At the GGA-PBEsol level, La3Rh4Ge4 (lanthanum rhodium germanide) (Immm) (+3% biaxial strain in the (001) plane) shows a mean atomic volume of 20.5 Å3/atom. According to GGA-PBEsol, Na2BePbP2 (P3m1) has a mean atomic volume of 21.6 Å3/atom. According to r2SCAN+D3(BJ), C14H8O2 (P21/c) (at 1.5 GPa) has a mean atomic volume of 8.7 Å3/atom. As measured, C14H8O2 (P21/c) at ambient pressure has a volume of 9.96 Å³/atom (diffraction). According to r²SCAN, Nb2NiAl3 intermetallic (P63/mmc) has a mean atomic volume of 14.7 Å3/atom. At the r2SCAN+D3(BJ) level, NbTe2 (niobium telluride) (P-6m2) (-2% uniaxial strain along [1-100]) shows a mean atomic volume of 26.4 Å3/atom. Measurements on unstrained NbTe2 (C2/m) find a volume of 26.20 Å³/atom (diffraction). At the PBEsol+D3 level, CH6N4O4 (P21/c) (at 6 GPa) shows a mean atomic volume of 7.0 Å3/atom. Experimentally, CH6N4O4 (P21/c) at ambient pressure has a volume of 9.09 Å³/atom (296 K, diffraction). According to PET-MAD-S 1.6 (machine-learned potential), Mo6SnGa intermetallic (P4/mmm) has a mean atomic volume of 15.9 Å3/atom. At the PET-OMat-S (machine-learned potential) level, WRh7 intermetallic (Fm-3m) shows a mean atomic volume of 14.2 Å3/atom. According to SevenNet-l3i5 (machine-learned potential), SrPd2In intermetallic (Pmma) (remark: doubtful: it relaxed to a cell whose proportions differ from the given one's by over 8%) has a mean atomic volume of 23.4 Å3/atom. According to GGA-PBEsol, Pb3P2Se6 (P-3) (-1% uniaxial strain along [1-100]) has a mean atomic volume of 27.7 Å3/atom. According to r²SCAN, HfTa3V4 intermetallic (Cmmm) has a mean atomic volume of 16.2 Å3/atom. At the r²SCAN level, ScPb2TaO6 (scandium lead tantalum oxide) (P4/mmm) (at 8 GPa) shows a mean atomic volume of 12.9 Å3/atom.